Volume: theory against experiment

### C13H12Cl2N2OZn (P-1)
| source | value | notes |
|---|---|---|
| HSE06+D3 | 11.4 Å³/atom | calculated |
| r²SCAN+rVV10 | 10.99 Å³/atom | calculated |
| lab | 11.85 Å³/atom | 293 K, diffraction |

### C24H20AsI (I-4)
| source | value | notes |
|---|---|---|
| r²SCAN+rVV10 | 10.44 Å³/atom | calculated |
| lab | 11.09 Å³/atom | 294 K, diffraction |

### full-Heusler YbNi2Sn
| source | value | notes |
|---|---|---|
| DFT (r2SCAN) | 16.3 Å³/atom | calculated |
| lab | 16.04 Å³/atom | diffraction |

### RhUS3 (Pnma)
| source | value | notes |
|---|---|---|
| DFT (r2SCAN) | 18.67 Å³/atom | calculated |
| lab | 18.34 Å³/atom | diffraction |

### C3H4N4Na2O7 (C2/c)
| source | value | notes |
|---|---|---|
| r²SCAN+rVV10 | 10.23 Å³/atom | calculated |
| lab | 10.78 Å³/atom | 296 K, diffraction |

### C5H5NO3S (P21/c)
| source | value | notes |
|---|---|---|
| r²SCAN+rVV10 | 9.41 Å³/atom | calculated |
| PET-OMat-S+D3(BJ) (machine-learned potential) | 9.628 Å³/atom | calculated |
| HSE06+D3(BJ) | 9.673 Å³/atom | calculated |
| lab | 10.26 Å³/atom | 298 K, diffraction |

### C4H4Al2Br6N2 (P21/c)
| source | value | notes |
|---|---|---|
| r²SCAN+rVV10 | 20.09 Å³/atom | calculated |
| lab | 20.47 Å³/atom | 123 K, diffraction |

### C3H6MnN4O4 (Pca21)
| source | value | notes |
|---|---|---|
| r²SCAN+rVV10 | 9.18 Å³/atom | calculated |
| lab | 9.63 Å³/atom | 293 K, diffraction |